EAM (force field) run on Ta16AgAu [C2/m, #12] finished: atomic volume = 18.2 Å^3/atom
rVV10 run on W3S4Te2 [Cm, #8] finished: atomic volume = 21.2 Å^3/atom
PBEsol run on Mg2Ga2Al3 [C2/m, #12] finished: atomic volume = 18.2 Å^3/atom
PBEsol run on KAu3Sn3 [Pmmn] finished: atomic volume = 23.8 Å^3/atom; vs experiment: volume = 23.64 Å³/atom (293 K, diffraction)
PET-OMat-S (machine-learned potential) run on Heusler TiCo2Sn [Fm-3m, #225] finished: atomic volume = 14.1 Å^3/atom; vs experiment: volume = 13.96 Å³/atom (diffraction)
r²SCAN run on Zr5C2N3 [I4/mmm, #139] finished: atomic volume = 12.5 Å^3/atom
PBEsol run on ScGa2AlN4 [Pm, #6] finished: atomic volume = 11.8 Å^3/atom
PET-OMAD-S (machine-learned potential) run on Ag2Zn8Ga [C2/m, #12] finished: atomic volume = 14.7 Å^3/atom
MACE-MPA-0 (machine-learned potential) run on Sc3RuCoAl4 [P-6, #174] finished: atomic volume = 16.7 Å^3/atom
PBEsol run on Sc3SeTe2 [C2/m] finished: atomic volume = 22.9 Å^3/atom
PBEsol run on Ni18Al4GaSi [I4/mmm, #139] finished: atomic volume = 10.8 Å^3/atom
SevenNet-0 (machine-learned potential) run on ScAuAg [P4/mmm, #123] finished: atomic volume = 18.8 Å^3/atom
LDA run on CuIrS2 [P2_1/m, #11] finished: atomic volume = 17.5 Å^3/atom
HSE06 run on BaSr4Au2O8 [I4/mmm, #139] finished: atomic volume = 15.6 Å^3/atom
PBEsol run on Y3MgZnGa [Cm, #8] finished: atomic volume = 23.1 Å^3/atom
r²SCAN run on rock-salt GaP [Fm-3m] finished: atomic volume = 16.7 Å^3/atom; vs experiment: GaP (F-43m): volume = 20.24 Å³/atom (diffraction)
PET-OMat-S (machine-learned potential) run on TaFeGe [P6_3mc, #186] finished: atomic volume = 14.7 Å^3/atom
r²SCAN run on Fe13In2Ga [Amm2, #38] finished: atomic volume = 13.0 Å^3/atom
PET-OMat-S (machine-learned potential) run on Ti6Ta2Mo [P-3] finished: atomic volume = 17.2 Å^3/atom
PET-MAD-S 1.6 (machine-learned potential) run on BaTa2Se5S [Cm] finished: atomic volume = 29.9 Å^3/atom
HSE06 run on B2 VRu [Pm-3m] (remark: doubtful: a missing or small moment may come from starting with too little spin, or none) finished: atomic volume = 13.1 Å^3/atom; vs experiment: volume = 13.37 Å³/atom (diffraction)
r²SCAN run on Cs2PbSn2Te4 [C2/m, #12] finished: atomic volume = 40.7 Å^3/atom
PBEsol run on U2PtC2 [I4/mmm, #139] finished: atomic volume = 15.0 Å^3/atom
PBEsol run on BaGa3 [P6_3/mmc, #194] finished: atomic volume = 25.0 Å^3/atom
PBEsol run on Ti2RhC [R-3m, #166] finished: atomic volume = 12.4 Å^3/atom
PBEsol run on Hg4Zn2Se3Te2S [Cm, #8] finished: atomic volume = 27.9 Å^3/atom
HSE06 run on LiInSi2O6 [C2/c] finished: atomic volume = 11.3 Å^3/atom; vs experiment: volume = 11.19 Å³/atom (diffraction)
PBEsol run on PtSn2 [P2_1/c, #14] finished: atomic volume = 22.8 Å^3/atom; vs experiment: PtSn2 (Fm-3m): volume = 22.19 Å³/atom (diffraction)
PET-OMat-S (machine-learned potential) run on MgScRuIrZn2 [P1, #1] finished: atomic volume = 15.6 Å^3/atom
HSE06 run on KScSeTe [R3m, #160] finished: atomic volume = 29.2 Å^3/atom
r²SCAN run on RbAgO2 [Pmmm] finished: atomic volume = 17.3 Å^3/atom
rVV10 run on NpSe3 [P2_1/m, #11] finished: atomic volume = 27.7 Å^3/atom